First-principles data

At the r²SCAN level, Ba4Ru2TaNbO12 (I4/mmm) (remark: doubtful: it includes the strain energy of another functional's geometry) shows a ΔHf of -2.7 eV atom⁻¹.
According to PBE, ordered Hf0.5Ti0.5Si2 (F222, no. 22) has a ΔHf of -0.5 eV atom⁻¹.
According to MACE-MPA-0 (machine-learned potential), MnCoSn2 (Fm-3m, no. 225) (remark: not the ground state) has a ΔHf of 0.2 eV atom⁻¹.
According to r²SCAN, HfSc3N4 (Pm-3m, no. 221) has a ΔHf of -2.2 eV atom⁻¹.
According to r²SCAN, sperrylite (platinum diarsenide) has a ΔHf of -0.6 eV atom⁻¹. When it is measured, the formation enthalpy is -175.7 kJ/mol (powder, 298 K, torsion effusion decomposition pressures).
At the LDA level, In2GaAl3Sb2As4 (Cm, no. 8) (remark: doubtful: it includes the strain energy of another functional's geometry) shows a ΔHf of -0.3 eV atom⁻¹.
At the PBEsol level, Pb2SnSeTe2 (Cm, no. 8) shows a ΔHf of -0.4 eV atom⁻¹.
According to PBEsol, α-ditantalum carbide has a ΔHf of -0.7 eV atom⁻¹. In experiments on it, the formation enthalpy is -213.4 kJ/mol, or -0.7372 eV/atom (hexagonal, 298 K).